Computed values

Ba3Ho2O5Cl2 (I4/mmm)
functional: r²SCAN
remark: 4f moments left out
magnetic moment per atom: 0.00 μB/atom

Ba3Al3N5 (P-1)
functional: r²SCAN+rVV10
G-modulus: 47 GPa
modulus of elasticity: 122 GPa

4H-barium manganite
functional: r²SCAN
V/N: 12.7 Å³ per atom
observed: BaMnO3 (R-3m): volume 12.93 Å³/atom (diffraction)

Ba2NbVO6 (I4/mmm)
functional: HSE06
computed E$_{g}$^dir: 1.80 eV
mass density: 6.50 g cm⁻³
energy relative to competing phases: -14 meV atom⁻¹

orthorhombic Cs2PrF5 (Pnma)
functional: r²SCAN+rVV10
compression modulus: 38 GPa

YB$_{2}$C$_{2}$ (P4/mbm)
functional: r²SCAN
mass density: 4.39 g cm⁻³
energy relative to competing phases: -48 meV atom⁻¹
atomization energy per atom: 6.88 eV/atom
density of states at the Fermi energy: 0.18 per eV per atom

Sr8Zr7MoO24 (P-1), (010) surface
functional: r²SCAN
surface energy per unit area: 1.43 J/m2

Sc$_{5}$GeS$_{5}$ (C2/m)
functional: r²SCAN
E$_{f}$: -1.98 eV/atom